Calculated properties

| compound | space group | system | functional | remark | cell volume per atom [Å³/atom] | experiment |
|---|---|---|---|---|---|---|
| BaMgSF2 | P4mm | - | GGA-PBEsol | - | 18.4 | - |
| Cd3ZnSe3Te | Pm | - | PET-OMat-S (machine-learned potential) | - | 29.8 | - |
| TaSi2C3 | I-4m2 | - | r²SCAN | - | 11.6 | - |
| Sc2Te2Se | Cc | - | optB86b-vdW | - | 27.9 | - |
| Zn6S5Se | P3m1 | - | OFR2 | - | 19.8 | - |
| cesium potassium thallium hydride (CsK2Tl2H5) | C2/m | - | GGA-PBEsol | - | 21.4 | - |
| tin lead silicide (Sn2PbSi) | P3m1 | - | r²SCAN | - | 32.6 | - |
| ScMn2Si2 | I4/mmm | - | mBEEF | doubtful | 14.6 | - |
| Ruddlesden-Popper strontium orthotitanate | I4/mmm | - | mBEEF | - | 13.8 | volume 13.58 Å³/atom (diffraction) |
| scandium(III) telluride (Sc2Te3) | C2/c | - | HISS+SOC | - | 30.1 | Sc2Te3 (Fddd): volume 29.41 Å³/atom (298 K, diffraction) |
| CuGeP2 | I-42d | - | r²SCAN | - | 18.6 | - |
| intermetallic MnSn | P213 | - | PET-OMat-S (machine-learned potential) | - | 18.1 | - |
| Cd3HgZn3S7 | R3m | - | Stillinger-Weber (force field) | - | 22.6 | - |
| Pb4S3Te | Cmmm | - | r2SCAN-L | - | 28.8 | - |
| In5Al3As4Sb4 | R3m | - | r²SCAN | - | 29.6 | - |
| N | C2221 | at 1 GPa | optB88-vdW | - | 17.1 | - |
| Mo5W3 | P4/mmm | - | PET-OMAD-S (machine-learned potential) | - | 15.5 | - |
| zirconium vanadium carbide (ZrV2C) | P63/mmc | - | r2SCAN+SOC | - | 13.8 | - |
| Li2CdThTe4 | P2/m | - | PET-OMat-S (machine-learned potential) | - | 29.5 | - |
| scandium potassium telluride (ScKTe2) | P-421m | - | LDA | - | 30.6 | - |
| Ti2HfCN2 | Imm2 | - | GGA-PBEsol | - | 10.3 | - |
| intermetallic BaZn2InSn | I-4m2 | - | r²SCAN | - | 25.3 | - |
| PtZn3 | P63/mmc | - | optB86b-vdW | - | 14.2 | - |
| AlSeCl | P-1 | - | LDA | - | 24.5 | - |